Computed values

CaF2-type NiSi$_{2}$, (110)-oriented surface, 5.8 Å thin film by GGA-PBE -> mean distance to the nearest neighbour 2.338 Å, distance between the film's outermost nuclei 3.993 Å, shortest distance between two atoms 2.315 Å
TaV [P2$_{1}$/m], (100)-oriented surface, 8.3 Å thin film by GGA-PBE -> density of states within about 0.2 eV of the Fermi level 1.631 states/eV per atom
In2Ga3P5 [Imm2] by PET-OMAD-S (machine-learned potential) -> energy of formation -0.31 eV/atom
ZnSiN$_{2}$ [P3m1], (11-20)-oriented surface, 9.1 Å thin film by GGA-PBEsol -> surface energy 1.14 J/m2
Sc$_{7}$InN$_{8}$ [Cmmm], neutral F interstitial, 32-atom supercell by GGA-PBE -> largest shift of a host atom 0.308 Å
K2Ge2CS [P3m1], (11-20) surface, 3.5 Å film by PET-OMat-S (machine-learned potential) -> surface energy 0.02 J/m2
In$_{3}$AlP$_{2}$Sb$_{2}$ [R3m], neutral In vacancy (next to 1 P and 3 Sb), 32-atom supercell by GGA-PBE (remark: doubtful) -> net spin moment of the cell 0.000 μB, largest spin moment on one atom 0.000 μB
TiCoNi$_{2}$Al$_{2}$ [P3m1] by GGA-PBE -> energy of formation -0.58 eV/atom
MgZnO$_{2}$ [P3m1] by GGA-PBEsol -> computed band gap 1.70 eV; vs measured: MgZnO2 (alloy, P63mc): band gap = 4.5 eV (film)
4H-SiC [P63mc], Ga substituting for Si (site 2 of 2), 1 in 16 by PBE+D3 -> substitution energy 2.54 eV
InGa$_{2}$Sb$_{2}$As [P3m1], (11-20)-oriented surface, 4.3 Å thin film by GGA-PBEsol -> surface energy 0.39 J/m2
NaLiNb2O6 [R3] by PET-OMat-S (machine-learned potential) -> energy of mixing from LiNbO3 and NaNbO3 in the R3c structure 15.20 meV/atom
Ti$_{4}$Al$_{2}$CN [P-3m1], (10-10)-oriented surface, 7.8 Å thin film by GGA-PBE -> density of states within about 0.2 eV of the Fermi level 0.721 states/eV per atom
AgCoAlO$_{3}$ [Imm2] by GGA-PBE (remark: not the ground state) -> energy of formation -1.33 eV/atom
MgIn$_{2}$Se$_{4}$ [R-3m], 2D sheet, 2 ML by rev-vdW-DF2 -> ionization energy 5.50 eV
Ti$_{2}$SiGe [Pmmm], neutral Ge vacancy, 32-atom supercell by GGA-PBEsol -> density of states within about 0.4 eV of the Fermi level 0.715 states/eV per atom
chalcopyrite CuGaSe2 [I-42d], (110) surface, 5.9 Å film by r²SCAN -> surface energy 0.41 J/m2
InGaAl2N4 [Cm], neutral Ga interstitial, 32-atom cell by optB88-vdW (remark: doubtful: the moment doesn't fit the electron count, so bands are partly filled on this k-mesh) -> net spin moment of the cell 0.886 μB, largest spin moment on one atom 0.154 μB
HfZrCN [P3m1], neutral Zr vacancy, 36-atom supercell by GGA-PBEsol -> mean outward shift of the defect site's first shell of neighbours 0.109 Å, largest shift of a host atom 0.135 Å
graphite (C) [P6$_{3}$/mmc], 2D sheet, 2 ML by LDA -> cleavage energy 0.14 J/m2
RuSbAs [Pmn2$_{1}$], P substitutional on As, -1% biaxial strain in the (010) plane (indexed on the ordered cell), 1 in 8 by GGA-PBE -> computed gap between filled and empty levels 0.060 eV
WSiC$_{2}$ [P6$_{3}$mc], (11-20)-oriented surface, 7.8 Å thin film by GGA-PBE -> surface energy 1.91 J/m2
ScAlSb2 [R3m] by PET-OMAD-S (machine-learned potential) -> lowest optical phonon at the zone centre (negative if imaginary) 29.71 cm⁻¹
Zr$_{2}$Si [I4/mcm], Hf substitutional on Zr, 1 out of 16 by GGA-PBEsol -> density of states within about 0.4 eV of the Fermi level 0.564 states/eV per atom
Na$_{3}$MnCAsO$_{7}$ [P2$_{1}$/m] by GGA-PBE (remark: doubtful: it includes the strain energy of another functional's geometry) -> energy of formation -1.60 eV/atom
MgZr$_{2}$O$_{5}$ [Cmcm] by GGA-PBEsol -> mean electron mass 1.49 m_e
ScInO$_{3}$ [R3c], (11-20)-oriented surface, 10.8 Å thin film by GGA-PBEsol -> surface energy 1.42 J/m2
TiNb$_{2}$MoN$_{4}$ [P-6m2], (11-20)-oriented surface, 4.4 Å thin film by GGA-PBE -> work function 3.57 eV
Ta$_{3}$MoO$_{6}$ [R3] by GGA-PBEsol -> volume 11.1 Å³/atom
SnSiO$_{4}$ [P2$_{1}$], N substitutional on O (site 3 of 8), 1 out of 16 by GGA-PBEsol (remark: doubtful) -> net spin moment of the cell 1 μB
ZrSn$_{3}$S$_{8}$ [P-3m1] by LDA (remark: doubtful: it includes the strain energy of another functional's geometry) -> energy of formation -0.74 eV/atom
Ga$_{4}$AlSb$_{5}$ [Imm2] by GGA-PBEsol -> shear modulus (Hill average) 30.78 GPa, Young's modulus (Hill average) 77.23 GPa, Poisson's ratio (Hill average) 0.255, Vickers hardness (empirical estimate) 4.648 GPa, longitudinal speed of sound in a polycrystal 4.204 km/s